DFT results

compound & symmetry & case & experiment & functional & remark & result \\
\hline
Ni2Ge3 (10-10) surface & P-3m1, no. 164 & 7.0 Å film & - & GGA-PBE & - & mean nearest-neighbour distance 2.344 angstrom; slab thickness between the outermost nuclei 5.454 angstrom; smallest interatomic separation 2.287 angstrom \\
Pb2SSe (11-20) surface & R-3m, no. 166 & 8.6 Å film & - & MACE-MPA-0 (machine-learned potential) & - & surface formation energy 0.21 J m-2 \\
zinc-blende GaP & F-43m & (110) surface, 11.5 Å film & surface energy 1.9 J/m² (zinc-blende, (110) face) & LDA & - & surface formation energy 1.01 J m-2 \\
NbTaC (11-20) surface & P3m1, no. 156 & 4.7 Å film & - & GGA-PBE & - & mean nearest-neighbour distance 2.106 angstrom; slab thickness between the outermost nuclei 2.998 angstrom; smallest interatomic separation 2.074 angstrom \\
1T-TiSe2 & P-3m1 & - & volume 21.80 Å³/atom (diffraction) & PBE+D3(BJ) & - & cell volume per atom 20.5 A^3/atom \\
TiBr3 & - & Ru-for-Ti substitution (Ru_Ti) in a sheet, 1 in 8 & - & GGA-PBEsol & - & substitution energy E_sub 3.22 eV \\
WSeTe & Pnma, no. 62 & - & - & PET-OMAD-S+D3(BJ) (machine-learned potential) & - & cell volume per atom 21.2 A^3/atom \\
Al4Cu5Ir (010) surface & C2/m, no. 12 & 4.0 Å film & - & r²SCAN & doubtful: it includes the strain energy of another functional's geometry & surface formation energy 1.51 J m-2 \\
GaTi2As3 & P-6m2, no. 187 & Si-for-Ga substitution (Si_Ga), 1 in 4 & - & GGA-PBE & - & D(E) averaged from about 0.4 eV below to about 0.4 eV above EF 0.490 states/eV per atom \\
C15 V2Zr & - & Ti-for-Zr substitution (Ti_Zr), 1 in 8 & - & r²SCAN & - & D(E) averaged from about 0.4 eV below to about 0.4 eV above EF 1.868 states/eV per atom \\
Al2NiLi & Fm-3m, no. 225 & - & - & PET-OMat-S (machine-learned potential) & - & heat of formation -0.48 eV atom⁻¹ \\
Cu2Co (110) surface & Fm-3m, no. 225 & 9.8 Å film & - & GGA-PBE & - & D(E) averaged from about 0.2 eV below to about 0.2 eV above EF 1.185 states/eV per atom; degree of spin polarisation around EF -77.83 %; maximum local spin moment 1.825 μ_B \\